Calculated properties

We ran PBE0 on filled skutterudite LaRu4P12 and found that its isotropic shear modulus is 113 GPa, its isotropic Young's modulus is 283 GPa, its isotropic Poisson's ratio is 0.247, its elastic constant C11 is 327 GPa, its elastic constant C12 is 116 GPa and its elastic constant C13 is 116 GPa.
When MgCu2-type ZrFe2 is calculated with revTPSS, the isotropic shear modulus is 80.6 GPa, the isotropic Young's modulus is 208 GPa, the isotropic Poisson's ratio is 0.292, the elastic constant C11 is 250 GPa, the elastic constant C12 is 126 GPa and the elastic constant C13 is 126 GPa. Measurements on it find a shear modulus of 75.6 GPa (C15 Laves, polycrystal, corrected for porosity, ultrasonic pulse-echo), a Young's modulus of 186 GPa (polycrystal, sound velocities) and a Poisson's ratio of 0.26 (polycrystal, derived from the sound-velocity E and G of Okada et al.).
We ran DFT-PBEsol on spinel-type K2Hg(CN)4 and found that its isotropic shear modulus is 3.32 GPa, its isotropic Young's modulus is 9.32 GPa, its isotropic Poisson's ratio is 0.403, its elastic constant C11 is 22.0 GPa, its elastic constant C12 is 13.1 GPa and its elastic constant C13 is 13.1 GPa.
We ran HSEsol on gamma-Ge3N4 in Fd-3m and found that its isotropic shear modulus is 192 GPa, its isotropic Young's modulus is 466 GPa, its isotropic Poisson's ratio is 0.215, its elastic constant C11 is 439 GPa, its elastic constant C12 is 188 GPa and its elastic constant C13 is 188 GPa. Experiment gives Ge3N4 (Fd-3m) a shear modulus of 188 GPa (laser ultrasonics).
When HfB2O5 in P21/c is calculated with B3LYP, the isotropic shear modulus is 141 GPa, the isotropic Young's modulus is 351 GPa, the isotropic Poisson's ratio is 0.245, the elastic constant C11 is 407 GPa, the elastic constant C12 is 138 GPa and the elastic constant C13 is 102 GPa.
When orthorhombic Ni3V2O8 in Cmce, no. 64 is calculated with RPBE, the isotropic shear modulus is 58.0 GPa, the isotropic Young's modulus is 149 GPa, the isotropic Poisson's ratio is 0.286, the elastic constant C11 is 180 GPa, the elastic constant C12 is 71.4 GPa and the elastic constant C13 is 78.9 GPa.
When cubic Pb in Fm-3m, no. 225 is calculated with DFT-PBEsol, the isotropic shear modulus is 12.6 GPa, the isotropic Young's modulus is 34.6 GPa, the isotropic Poisson's ratio is 0.379, the elastic constant C11 is 55.9 GPa, the elastic constant C12 is 43.3 GPa and the elastic constant C13 is 43.3 GPa. Measurements on it find a shear modulus of 5.4 GPa (polycrystal, rolled), a Young's modulus of 16 GPa (thin rod), a Poisson's ratio of 0.44 (fcc, 298 K), a C11 of 49.66 GPa (fcc, single crystal, 296 K) and a C12 of 42.31 GPa (fcc, single crystal, 296 K, adiabatic).
When xenotime HoPO4 is calculated with vdW-DF3-opt2, the isotropic shear modulus is 67.1 GPa, the isotropic Young's modulus is 176 GPa, the isotropic Poisson's ratio is 0.311, the elastic constant C11 is 294 GPa, the elastic constant C12 is 32.0 GPa and the elastic constant C13 is 101 GPa. In experiments on HoPO4 (I41/amd), the Young's modulus is 170 GPa (polycrystal, 98% dense) and the Poisson's ratio is 0.299 (polycrystal, 98% dense).